## Na$_3$HTe (Pm-3m)
HSE06 results
calculated band gap: 3.52 eV

## MgGa2Se4 (I-4)
HSE06 results
calculated band gap: 2.91 eV
measured: band gap = 2.96 eV (defect chalcopyrite-like, tetragonal, powder, 300 K, UV-Vis-NIR diffuse reflectance)

## Bi4OSe2 (R-3m)
HSE06 results
calculated band gap: 0.00 eV

## Li$_3$Ga$_2$I$_6$ (P-31m)
r2SCAN+rVV10 results
calculated band gap: 2.20 eV

## SrGaSiH (P-3m1)
HSE06 results
calculated band gap: 0.73 eV

## Rb$_3$YBr$_6$ (R3)
an optimally tuned hybrid with spin-orbit coupling results
calculated band gap: 7.78 eV

## BaMg$_5$Sb$_4$ (Pmmn)
HSE06 results
calculated band gap: 1.04 eV

## silver selenide (Pnma)
r2SCAN+rVV10 results
calculated band gap: 0.00 eV
measured: Ag2Se (P212121): band gap = 0.08 eV (293 K)

## Os$_3$As$_2$P$_4$ (Pnnm)
DD-r2SCANH with spin-orbit coupling results
calculated band gap: 1.08 eV

## KBiF4 (I41/amd)
r2SCAN results
calculated band gap: 5.12 eV

## Ca$_2$IrAlP$_2$ (Ibam)
HSE06 results
calculated band gap: 0.00 eV

## Mo2ReAlSi5 (I4mm)
r2SCAN results
calculated band gap: 0.00 eV

## TaBr4 (C2/m)
DD-r2SCANH with spin-orbit coupling results
calculated band gap: 2.49 eV

## H$_3$PO$_2$Cl (P1)
r2SCAN+D4 results
calculated band gap: 5.09 eV

## barium bromoiodide (P3m1)
HSE06 results
calculated band gap: 4.92 eV
measured: BaIBr (Pnma): optical gap = 5.3 eV (78 K)

## MnFeAlB2 (Amm2)
PBE results
calculated band gap: 0.00 eV